Calculated properties

At the GGA-PBEsol level, Ta7Fe6 (R-3m) (-0.8% biaxial strain in the (0001) plane) shows a V/N of 14.0 Å3/atom.

At the PET-MAD-S 1.6 (machine-learned potential) level, ZnSnN2 (P-6m2) (-1% uniaxial strain along [1-100]) shows a V/N of 12.7 Å3/atom.

At the r²SCAN level, Bi2O3 (P42/mcm, no. 132) shows a V/N of 16.9 Å3/atom. As measured, Bi2O3 (P-421c) has a volume of 16.88 Å³/atom (diffraction).

At the GGA-PBE level, alpha-quartz GeO2 (+1% (10-10) biaxial strain) shows a V/N of 14.6 Å3/atom. Experiment gives unstrained GeO2 (P3121) a volume of 13.54 Å³/atom (298 K, diffraction).

At the GGA-PBE level, AlO3Sb (R-3c, no. 167) shows a V/N of 10.7 Å3/atom.

At the MACE-MPA-0 (machine-learned potential) level, CFeMn2Zn (P4/mmm, no. 123) (+0.8% uniaxial deformation along [001]) shows a V/N of 11.5 Å3/atom.

At the GGA-PBE level, AuIn (P4/mmm, no. 123) shows a V/N of 21.3 Å3/atom.

At the PET-MAD-S 1.6 (machine-learned potential) level, AsFNa4 (R-3m, no. 166) shows a V/N of 20.3 Å3/atom.

At the GGA-PBEsol level, ordered W0.5Mo0.5O3 (P4mm, no. 99) (at 3 GPa) shows a V/N of 13.7 Å3/atom.

According to EAM (force field), CoFe2Ni2Pt3 (Pmm2, no. 25) (+0.5% (001) biaxial strain) has a V/N of 12.2 Å3/atom.

At the r²SCAN level, O12Sr4Ti3Zr (Pmmm, no. 47) (-0.5% (010) biaxial strain) shows a V/N of 12.5 Å3/atom.

According to Tersoff (force field), ordered Si0.5Ge0.5 (P-3m1, no. 164) has a V/N of 21.3 Å3/atom.

According to DFT-LDA, CuO3Zn2 (P3m1, no. 156) has a V/N of 11.2 Å3/atom.

At the MACE-MPA-0 (machine-learned potential) level, AuCuSn8 (C222) (+1% uniaxial strain along [100]) shows a V/N of 25.5 Å3/atom.

At the GGA-PBEsol level, As3C2Zr5 (R-3m, no. 166) shows a V/N of 16.7 Å3/atom.

At the MEAM (force field) level, AlN (Fm-3m) (-2% biaxial strain in the (001) plane) shows a V/N of 8.4 Å3/atom. Measurements on unstrained AlN (P63mc) find a volume of 10.43 Å³/atom (diffraction).

At the GGA-PBEsol level, Au2Cu2InSb (I4mm, no. 107) shows a V/N of 17.7 Å3/atom.

According to GGA-PBEsol, AuPb2Sn2 (Ccc2, no. 37) has a V/N of 26.6 Å3/atom.

At the AM05 level, K2SnCl6 (Fm-3m) (at 1 GPa) shows a V/N of 27.2 Å3/atom. Experiment gives K2SnCl6 (Fm-3m) at ambient pressure a volume of 27.45 Å³/atom (diffraction).

According to GGA-PBE, CuNbO3 (R-3c, no. 167) has a V/N of 11.3 Å3/atom. As measured, CuNbO3 (C2/m) has a volume of 13.54 Å³/atom (diffraction).

At the rev-vdW-DF2 level, Cr2Ge2O5 (P-3m1, no. 164) shows a V/N of 11.6 Å3/atom.

At the GGA-PBE level, AsAuK2 (Cmcm, no. 63) (+2% (001) biaxial strain) shows a V/N of 31.2 Å3/atom.

At the SevenNet-0 (machine-learned potential) level, Ba2O9SrTi3 (P4mm, no. 99) shows a V/N of 13.2 Å3/atom.

At the GGA-PBEsol level, BiLiO3 (R-3c, no. 167) (-2% (0001) biaxial strain) shows a V/N of 11.7 Å3/atom.

According to GGA-PBEsol, BiOBr (Pnma) has a V/N of 21.4 Å3/atom. When BiOBr (P4/nmm) is measured, the volume is 20.64 Å³/atom (diffraction).

According to Stillinger-Weber (force field), HgZnSeTe (R3m) (-2% uniaxial strain along [0001]) has a V/N of 28.0 Å3/atom.

At the SevenNet-l3i5 (machine-learned potential) level, ordered Hf0.2Ti0.8N (R-3m, no. 166) (+1.5% uniaxial deformation along [11-20]) shows a V/N of 10.1 Å3/atom.

At the CHGNet 0.3.0 (machine-learned potential) level, MnAu2 (I4/mmm) (at 5 GPa) shows a V/N of 16.4 Å3/atom.

According to r²SCAN, Pb3Sn2S5 (C2/m) has a V/N of 25.8 Å3/atom.

According to PET-OMAD-S (machine-learned potential), CN7Nb8 (C2/m, no. 12) has a V/N of 10.5 Å3/atom.

At the PET-OMAD-S (machine-learned potential) level, W5MoN6 (P3m1) shows a V/N of 11.5 Å3/atom.

At the GGA-PBE level, Ni5SbY (Pnma, no. 62) shows a V/N of 14.3 Å3/atom.